Computed values

Q: What does GGA-PBEsol give for hexagonal PtSn?
A: The mass per unit volume is 13.00 g cm⁻³, the mean NN distance is 2.732 angstrom, the a is 4.125 angstrom and the avg. NN distance at the Pt site (8 neighbors) is 2.737 angstrom.
Experiment gives PtSn (P63/mmc) a density of 13.18 g/cm³ (niggliite, nickeline group) and a = 4.111, c = 5.439 Å (NiAs type (B8), X-ray diffraction).

Q: What does GGA-PBEsol give for hexagonal ordered Sc0.5Al0.5N (space group #187)?
A: The mass per unit volume is 3.566 g cm⁻³, the mean NN distance is 2.032 angstrom, the a is 3.520 angstrom, the unit cell dimension c is 4.337 angstrom and the avg. NN distance at the Sc site (5 neighbors) is 2.087 angstrom.

Task: estimate the PBE+D3(BJ) result for trigonal ordered ZrS0.75Se1.25 (space group #156).
Answer: mass per unit volume 5.140 g cm⁻³, mean NN distance 2.644 angstrom, a 3.613 angstrom, unit cell dimension c 24.47 angstrom and avg. NN distance at the Zr site (6 neighbors) 2.651 angstrom

Q: What does GGA-PBEsol give for YAu2 (space group I4/mmm)?
A: The mass per unit volume is 13.25 g cm⁻³, the mean NN distance is 2.972 angstrom, the a is 3.681 angstrom, the unit cell dimension c is 8.929 angstrom and the avg. NN distance at the Y site (10 neighbors) is 2.993 angstrom.
In experiments on it, a = 3.691, c = 8.959 Å (MoSi2 type).

Q: What does GGA-PBE give for hexagonal ordered Cs0.5Rb0.5MgF3 (space group #187)?
A: The mass per unit volume is 3.515 g cm⁻³, the mean NN distance is 2.239 angstrom, the a is 6.269 angstrom, the unit cell dimension c is 5.288 angstrom and the avg. NN distance at the F site (2 neighbors) is 2.012 angstrom.

Q: What does r²SCAN give for tetragonal Sr2SnTiO6 (space group #123) (starting from the P4mm structure)?
A: The mass per unit volume is 5.708 g cm⁻³, the mean NN distance is 2.131 angstrom, the a is 3.999 angstrom, the unit cell dimension c is 7.965 angstrom and the minimum distance from Sn to any other atom is 1.999 angstrom.

Task: estimate the GGA-PBE result for rhombohedral Lu2Zn17 (space group #166).
Answer: mass per unit volume 8.034 g cm⁻³, mean NN distance 2.619 angstrom, a 8.932 angstrom, unit cell dimension c 13.12 angstrom and avg. NN distance at the Lu site (19 neighbors) 3.261 angstrom
Experimentally, it has a = 8.922, c = 13.102 Å (diffraction structure determination).

Task: estimate the r²SCAN result for rhombohedral NaCuBr2 (space group #166).
Answer: mass per unit volume 4.587 g cm⁻³, mean NN distance 2.766 angstrom, a 3.979 angstrom, unit cell dimension c 19.51 angstrom and avg. NN distance at the Cu site (6 neighbors) 2.714 angstrom

Q: What does GGA-PBEsol give for rhombohedral CdBe4S5 (space group #160)?
A: The mass per unit volume is 3.202 g cm⁻³, the mean NN distance is 2.126 angstrom, the a is 3.526 angstrom, the unit cell dimension c is 44.61 angstrom and the avg. NN distance at the Be site (4 neighbors) is 2.131 angstrom.

Task: estimate the r²SCAN result for TiBr2 (space group Fm-3m).
Answer: mass per unit volume 4.606 g cm⁻³, mean NN distance 2.897 angstrom, a 6.690 angstrom and avg. NN distance at the Br site (4 neighbors) 2.897 angstrom
When TiBr2 (CdI2 type, P-3m1) is measured, the density is 4.66 g/cm³ (X-ray diffraction).

Q: What does GGA-PBEsol give for trigonal Zn2HgS2Se (space group #156)?
A: The mass per unit volume is 5.921 g cm⁻³, the mean NN distance is 2.387 angstrom, the a is 3.938 angstrom, the unit cell dimension c is 9.909 angstrom and the avg. NN distance at the Zn site (4 neighbors) is 2.377 angstrom.

Task: estimate the GGA-PBEsol result for tetragonal TaSi5Ge6 (space group #115).
Answer: mass per unit volume 4.755 g cm⁻³, mean NN distance 2.418 angstrom, a 3.921 angstrom, unit cell dimension c 17.20 angstrom and avg. NN distance at the Ta site (4 neighbors) 2.541 angstrom

Task: estimate the GGA-PBE result for rhombohedral In2NP (space group #160).
Answer: mass per unit volume 5.428 g cm⁻³, mean NN distance 2.296 angstrom, a 3.878 angstrom and unit cell dimension c 19.35 angstrom

Task: estimate the r²SCAN result for ZrCu (space group Pm-3m) (-0.75% biaxial strain in the (001) plane).
Answer: mass per unit volume 7.467 g cm⁻³, mean NN distance 2.817 angstrom, min. Zr–1NN distance 2.817 angstrom, largest Zr–ligand distance in the first coordination shell 2.817 angstrom and strain along the (001) plane normal 1.330 %
Experimentally, unstrained ZrCu (amorphous, metallic glass) has a density of 7.33 g/cm³.

Task: estimate the GGA-PBE result for Sc2SSe2 (space group P-6m2).
Answer: mass per unit volume 3.655 g cm⁻³, mean NN distance 2.625 angstrom, a 4.121 angstrom, unit cell dimension c 8.645 angstrom and mean first-shell distance at the Sc site 2.691 angstrom

Task: estimate the GGA-PBEsol result for tetragonal CoF2 (cobalt(II) fluoride) (space group #136) (remark: not the ground state).
Answer: mass per unit volume 4.738 g cm⁻³, mean NN distance 1.986 angstrom, a 4.640 angstrom, unit cell dimension c 3.156 angstrom and avg. NN distance at the Co site (6 neighbors) 2.023 angstrom
Experimentally, it has a density of 4.46 g/cm³ (tetragonal) and a = 4.695, c = 3.182 Å (diffraction).